DFT results

## K2Be2TeS4 (No. 66)
r2SCAN+rVV10 results
static permittivity: 19.0

## Bi2CdHfO6 (No. 7)
DFT-HSE06 results
computed least direct gap: 4.30 eV
density: 9.17 g/cm³
energy above competing phases: 49 meV/atom

## Li2MgGeSe4 (No. 82)
DFT-HSE06 results
computed band gap: 3.04 eV

## Hg3Ta2O2F8 (P1), start: r²SCAN
GW (G0W0@r2SCAN) results
computed band gap: 3.07 eV

## MgAl2As2Se4 (No. 164), temperature: 300
Boltzmann equation in r2SCAN+rVV10 results
mean lattice thermal conductivity at 300 K by the Boltzmann equation in r2SCAN: 13.08 W/(m K)
lattice thermal conductivity in its worst direction at 300 K by the Boltzmann equation in r2SCAN: 0.67 W/(m K)
ratio of the lattice thermal conductivity in r2SCAN with dispersion forces at 300 K in the best direction to that in the worst: 28.9
mean width of the phonons, as a share of their frequency, in r2SCAN with dispersion forces at 300 K: 0.8 %
share of the lattice thermal conductivity that is tunnelling between modes at 300 K by the Boltzmann equation in r2SCAN: 1 %

## Sc2B2S (P-6m2)
DFT-r2SCAN results
energy of formation: -1.31 eV per atom

## Na4CdO3 (No. 44), temperature: 300, carriers: electrons, doping: 19
DFT-r2SCAN results
polar phonon's effective energy: 41 meV
longitudinal modulus, as AMSET was given it: 97 GPa

## Hg3(SCN)Cl2 (No. 139)
DFT-r2SCAN results
electronic permittivity: 4.62
lowest optical vibration at Γ: 17 cm⁻¹
highest vibration at Γ, with the longitudinal shift: 2225 cm⁻¹

## KGaSnO4 (Pmmn), temperature: 300
Boltzmann equation in r2SCAN results
mean lattice thermal conductivity at 300 K by the Boltzmann equation in r2SCAN: 4.67 W/(m K)
lattice thermal conductivity in r2SCAN at 300 K in the worst direction: 1.85 W/(m K)
ratio of the lattice thermal conductivity in r2SCAN at 300 K in the best direction to that in the worst: 3.4
mean width of the phonons, as a share of their frequency, in r2SCAN at 300 K: 2.5 %
share of the lattice thermal conductivity that is tunnelling between modes at 300 K by the Boltzmann equation in r2SCAN: 8 %

## YAgS2 (R-3m)
DFT-r2SCAN results
remark: without LO-TO splitting
top optical phonon: 277 cm⁻¹

## ThBC (No. 12)
r2SCAN+rVV10 results
volume: 15.1 Å³ per atom

## LuPdCd (No. 189)
DFT-PBE results
density: 10.30 g/cm³
energy above competing phases: -3 meV/atom
cohesive energy: 3.53 eV/atom
states at Fermi level: 0.69 per eV per atom

## BiTaO4 (No. 52)
DFT-HSE06 results
computed least direct gap: 4.49 eV
computed band gap with spin-orbit coupling: 4.18 eV
observed: BiTaO4 (P-1): band gap 2.77 eV (powder, UV-visible diffuse reflectance); BiTaO4 (P-1): band gap 3.06 eV (powder, UV-vis diffuse reflectance)

## NaSn2As2 (No. 166)
DFT-r2SCAN results
root-mean-square Fermi velocity: 4.72 10⁵ m/s
ratio of the middle to the lowest plasma frequency: 1.6

## Ra2SnO4 (No. 139)
DFT-HSE06 results
computed band gap: 3.82 eV

## CsInMo2O8 (No. 148), temperature: 300
DFT-r2SCAN results
share of the heat-carrying phonons' scattering that is by four-phonon collisions at 300 K by the Boltzmann equation in r2SCAN: 29 %
free path beyond which half of the heat is carried at 300 K by the Boltzmann equation in r2SCAN: 3.9 nm

## Nb3GaB4 (No. 187)
PBEsol with the coupling to phonons results
Sommerfeld coefficient γ: 8.69 mJ/(mol K²)

## SrZrN2 (No. 166)
r2SCAN+rVV10 results
density-of-states mass of the electrons: 0.77 mₑ
electron mass in the lightest direction: 0.27 mₑ
electron mass in the heaviest direction: 0.30 mₑ
electrons' distance to the next band at their edge: 4.55 eV
density-of-states mass of the holes: 0.95 mₑ
hole mass in the lightest direction: 0.43 mₑ

## ScNiAl5 (No. 123)
DFT-r2SCAN results
lowest optical vibration at Γ: 181 cm⁻¹
highest vibration at Γ, without the longitudinal shift: 379 cm⁻¹

## NaZrNSe (No. 59)
DFT-HSE06 results
computed band gap: 2.04 eV

## Na3Dy(BO3)2 (No. 19)
r2SCAN, at 300 K with vibrations results
volume at 300 K with vibrations by r2SCAN: 12.41 Å³ per atom

## CsBi2CuS4 (No. 36)
DFT-HSE06 results
computed band gap: 1.27 eV

## Hg4TaCl6 (No. 40)
r2SCAN+rVV10 results
least plasma energy over polarisations: 0.08 eV
share of sunlight that a flat surface absorbs: 60 %
plasmonic quality −ε1/ε2 at 633 nm: 0.00
reflectance at 633 nm: 36 %
transmittance of daylight through a film 10 nm thick: 77 %
contrast of the reflectance between polarisations at 633 nm: 54 points

## LiMg2Ni2Sb2 (No. 122)
DFT-r2SCAN results
energy of formation: -0.45 eV per atom

## Na2AlBS4 (No. 13)
a symmetry test for piezoelectricity results
size of the longitudinal piezoelectric coefficient d along c: 0.0 pC/N
largest coupling of a longitudinal thickness vibration: 0.0 %
largest longitudinal piezoelectric strain coefficient: 0.0 pC/N
largest longitudinal piezoelectric stress coefficient: 0.00 C/m²
largest transverse coefficient e31,f of a clamped film: 0.00 C/m²
largest longitudinal piezoelectric voltage coefficient: 0 mV m/N

## AgBiS2 (No. 12)
DFT-r2SCAN results
density: 6.91 g/cm³
energy above competing phases: 4 meV/atom
cohesive energy: 3.08 eV/atom
observed: AgBiS2 (matildite, P-3m1): density 6.9 g/cm³ (specific gravity of mineral)

## Li5Sb4 (No. 71)
r2SCAN+rVV10 results
width of the hyperbolic range of photon energy: 1.93 eV
chroma C*: 2
lightness L*: 81
redness a*: -1
yellowness b*: -2
least plasma energy over polarisations: 3.54 eV

## IrSi3P3 (No. 8)
r2SCAN+rVV10 results
static permittivity: 15.5

## LiMgVO4 (No. 24)
DFT-r2SCAN results
net moment: 0.00 μB per atom

## Na2PdC2 (No. 164)
a learned potential, at 300 K with vibrations, on a structure that the potential relaxed and DFT didn't results
volume at 300 K with vibrations by a learned potential: 18.21 Å³ per atom

## Ca4Rh6TlP6 (No. 229)
DFT-r2SCAN results
density: 6.52 g/cm³
energy above competing phases: 83 meV/atom
cohesive energy: 4.71 eV/atom
states at Fermi level: 0.24 per eV per atom

## AlSbO4 (No. 109)
r2SCAN, of the electrons alone, at long wavelengths results
refractive index: 1.915
birefringence: 0.058